[LAK] MoReSe4 (space group P-6m2): DOS within ~0.2 eV of EF = 0.535 states/eV per atom
[DFT-PBEsol] LiMnO2 (space group R3m) (remark: not the ground state): DOS within ~0.2 eV of EF = 0.706 states/eV per atom, average Fermi velocity = 1.452 10⁵ m/s, spin polarisation near the Fermi level = 73.14 %, largest local spin magnetic moment μ_spin = 3.621 μB; vs expt.: LiMnO2 (Pmmn): ordered moment 3.69 μB (for Mn, at 11 K, by neutron diffraction, on a powder)